First-principles data

r-BN, nanosheet, 3-layer
functional: hybrid DFT (HSE06)
remark: doubtful
electron affinity: 1.1 eV
experimental value: BN (cubic, F-43m): electron affinity -0.3 eV

monoclinic BaThTe4 in C2/m
functional: DFT (PBEsol)
density of states within about 0.4 eV of the Fermi level: 0.182 states/eV per atom

alpha-Sn in Fd-3m, (110) surface, 4.7 Å film, hydrogen-capped
functional: DFT-LDA
electron affinity: 3.7 eV

monoclinic Fe2AlGaF10 in C2/m
functional: DFT (PBE)
magnetic moment: 0.6 μB per atom

tetragonal KInTe2 in I4/mcm
functional: GW (G₀W₀@PBE)
theoretical band gap: 1.7 eV

HgPbS2 in P4/mmm
functional: DFT (PBE)
density of states within about 0.4 eV of the Fermi level: 0.213 states/eV per atom

rhombohedral Ba2N in R-3m, (11-20)-oriented surface, t_film = 7.9 Å
functional: DFT-LDA
theoretical band gap: 0.0 eV
experimental value: bulk Ba2N (R-3m): band gap 0 eV (metallic, no gap)

hexagonal LiCdSn in P63/mmc, Zn substitutional on Sn, dopant: Zn, 8.33%
functional: DFT (PBEsol)
lattice constant a: 4.774 Å
lattice constant c: 6.556 Å
mean distance from the doped site to its 3 nearest neighbours: 2.610 Å
change in volume per atom: -1.111 %

Sr in Fm-3m, (001) surface, 15.0 Å film
functional: hybrid DFT (HSE06)
work function: 2.6 eV
experimental value: Sr (Fm-3m): work function 2.59 eV (experimental value quoted from Michaelson's 1977 compilation)

ordered HfS1.5Se0.5, neutral Hf vacancy defect (next to 5 S and 1 Se) in a sheet, relative to the pure elements, supercell of 36 atoms
functional: MACE-MPA-0 (machine-learned potential)
formation energy: 6.9 eV

hexagonal CaHgGeSb2 in P-6m2, Sc substitutional on Ca, 1-in-6 replacement
functional: DFT (r2SCAN)
density of states within about 0.4 eV of the Fermi level: 0.431 states/eV per atom

monoclinic ordered In0.5Ga1.5O3 in Cm, N substitutional on O (site 1 of 6), dopant: N, 16.7%
functional: mBJ
net spin moment of the cell: 1 μB
largest spin moment on one atom: 0.621 μB

orthorhombic Hf4TiCrC2N4 in Amm2
functional: PET-OMat-S (machine-learned potential)
bulk modulus: 236 GPa

wurtzite HgS in P63mc
functional: PBEsol+D3(BJ)
remark: doubtful: it includes the strain energy of another functional's geometry
formation energy: -0.3 eV per atom
experimental value: HgS (P3121): formation enthalpy -58.2 kJ/mol (298 K, red form)

orthorhombic ordered Hf0.4Ti0.6N in Immm, (001)-oriented surface, t_film = 22.9 Å
functional: DFT (PBEsol)
work function: 3.6 eV

Sb4Se3Te3 in Pm, sheet, 1 layer
functional: r2SCAN+D3(BJ)
mean distance to the nearest neighbour: 2.837 Å
height between the outermost atoms: 7.397 Å
lattice constant a: 4.135 Å
lattice constant b: 7.173 Å